Calculated properties

Formula & Symmetry & Case & Theory & Volume [Å³ per atom] & expt. \\
\hline
Fr2CsI3Cl6 & C2/m & - & r2SCAN meta-GGA & 37 & - \\
Cs3InCl6 & R-3 & - & BLYP & 41 & - \\
BSF & P21/m & - & PET-MAD-S 1.6+D3(BJ) (machine-learned potential) & 15 & - \\
copper diselenide (CuSe2) & P63/mmc & - & PET-OMAD-S (machine-learned potential) & 20 & CuSe2 (Pnnm): volume 19.43 Å³/atom (diffraction) \\
CdAlAsS & R3m & - & r2SCAN meta-GGA & 24 & - \\
NbAl & C2/m & - & SCAN+rVV10 & 17 & - \\
AlBN2 & Pmn21 & at 4 GPa & r2SCAN meta-GGA & 8 & - \\
RaPtBr6 & R-3m & - & optB86b-vdW & 31 & - \\
La2Zr2O5Te2 & I4/mmm & at 6 GPa & HSE06 hybrid DFT & 19 & - \\
dizirconium silicide (Zr2Si) & I4/mcm & (001)-plane biaxial strain: +1.6% & r2SCAN meta-GGA & 20 & unstrained Zr2Si (I4/mcm): volume 19.39 Å³/atom (diffraction) \\
TiNb2CN2 & I4mm & - & TM & 11 & - \\
Sn6Si3Ge & R3m & - & r2SCAN meta-GGA & 29 & - \\